Computed values

Cd1 O1 (P63mc) | vdW-DF3-opt2 | volume 16.6 A^3/atom [expt.: Cd1 O1 (Fm-3m): volume = 12.95 Å³/atom (diffraction)]
At1 Tl1 (Fm-3m) | PET-MAD-S 1.6 (machine-learned potential) | volume 46.8 A^3/atom
Au1 Ca1 La1 S1 Se2 (Cmcm) | WC | volume 23.9 A^3/atom
Au1 Cu1 S1 (Cmcm) | DFT-r2SCAN | volume 18.5 A^3/atom
CuOF (Pna21) | rVV10 (remark: doubtful) | volume 11.9 A^3/atom
Pb2 S1 Sn1 Te2 (C2/m), C2/m ordering | PET-OMat-S (machine-learned potential) | volume 31.8 A^3/atom
KHgBr3 (Pm-3m) | DFT-r2SCAN | volume 34.2 A^3/atom
Ga1 Mn2 Ta1 (P4/mmm), ε_biax = +1.2% in the (001) plane | DFT-r2SCAN (remark: doubtful: it relaxed to a cell whose proportions differ from the given one's by over 8%) | volume 14.2 A^3/atom
Tl2NiCl5 (I4mm) | DFT-r2SCAN | volume 28.2 A^3/atom
S2 Sn1 (R-3m) | BEEF-vdW | volume 25.5 A^3/atom
Na2NiPbO4 (P2/m) | DFT-PBEsol | volume 11.9 A^3/atom
Br5 Hf1 I1 In2 (I4mm) | r2SCAN+rVV10 | volume 33.6 A^3/atom